Calculated properties

Formula & Symmetry & Functional & Remark & Result & experiment \\
\hline
OsFeO$_4$ & P-42$_1$m & r²SCAN+U & - & maximum local magnetic moment 3.91 μ_B; magnetisation μ$_{0M}$ 0.00 T; energetic preference for ferromagnetism over the lowest-lying alternative ordering -82 meV per magnetic atom & - \\
Y4ZrSi & P4mm & DFT (r2SCAN) & - & maximum local magnetic moment 0.59 μ_B; magnetisation μ$_{0M}$ 0.00 T; magnitude of the spin polarisation of the Fermi-level density of states 0.00 % & - \\
Sn$_5$Co$_4$ & Fmmm & DFT (r2SCAN) & - & maximum local magnetic moment 1.21 μ_B; magnetisation μ$_{0M}$ 0.00 T; magnitude of the spin polarisation of the Fermi-level density of states 0.00 %; energetic preference for ferromagnetism over the lowest-lying alternative ordering -27 meV per magnetic atom & - \\
Mn$_2$OBr$_2$ & I4/mmm & r²SCAN+U+rVV10 & - & maximum local magnetic moment 4.06 μ_B; magnetisation μ$_{0M}$ 0.00 T; energetic preference for ferromagnetism over the lowest-lying alternative ordering -106.8 meV per magnetic atom & - \\
MoInO$_3$ & P-1 & DFT (r2SCAN) & - & maximum local magnetic moment 1.17 μ_B; magnetisation μ$_{0M}$ 0.00 T; energetic preference for ferromagnetism over the lowest-lying alternative ordering -142 meV per magnetic atom & - \\
VPo$_2$ & C2/m & r²SCAN+rVV10 & - & maximum local magnetic moment 1.81 μ_B; magnetisation μ$_{0M}$ 0.00 T; magnitude of the spin polarisation of the Fermi-level density of states 0.00 %; energetic preference for ferromagnetism over the lowest-lying alternative ordering -13 meV per magnetic atom & - \\
ScMn4Ga8 & I4/mmm & DFT (r2SCAN) & the magnetic order is undecided & maximum local magnetic moment 2.74 μ_B; magnetisation μ$_{0M}$ 0.60 T; magnitude of the spin polarisation of the Fermi-level density of states 37 %; energetic preference for ferromagnetism over the lowest-lying alternative ordering 4 meV per magnetic atom & - \\
TaGdN$_2$ & P6$_3$/mmc & DFT (r2SCAN) & the magnetic order is undecided & maximum local magnetic moment 6.87 μ_B; magnetisation μ$_{0M}$ 1.66 T; magnitude of the spin polarisation of the Fermi-level density of states 88 %; energetic preference for ferromagnetism over the lowest-lying alternative ordering 2 meV per magnetic atom & - \\
MnO & P6$_3$/mmc & r²SCAN+U & - & maximum local magnetic moment 4.25 μ_B; magnetisation μ$_{0M}$ 0.00 T; energetic preference for ferromagnetism over the lowest-lying alternative ordering -82 meV per magnetic atom & MnO (Fm-3m): ordered moment = 5 μB (for Mn, neutron diffraction) \\
LiVOF3 & P-1 & r²SCAN+U+rVV10 & the magnetic order is undecided & maximum local magnetic moment 1.27 μ_B; magnetisation μ$_{0M}$ 0.16 T; magnitude of the spin polarisation of the Fermi-level density of states 100 %; energetic preference for ferromagnetism over the lowest-lying alternative ordering 1 meV per magnetic atom & - \\
CoFe$_2$Si & P4/nmm & DFT (r2SCAN) & - & maximum local magnetic moment 2.79 μ_B; magnetisation μ$_{0M}$ 1.52 T; magnitude of the spin polarisation of the Fermi-level density of states 26 %; energetic preference for ferromagnetism over the lowest-lying alternative ordering 112 meV per magnetic atom & CoFe2Si (F-43m): saturation moment per atom = 1.3 μB (polycrystal, 1.8 K, SQUID magnetometry) \\
VCu$_3$O$_5$ & C2/m & r²SCAN+U & the magnetic order is undecided & maximum local magnetic moment 0.64 μ_B; magnetisation μ$_{0M}$ 0.00 T; energetic preference for ferromagnetism over the lowest-lying alternative ordering -2 meV per magnetic atom & - \\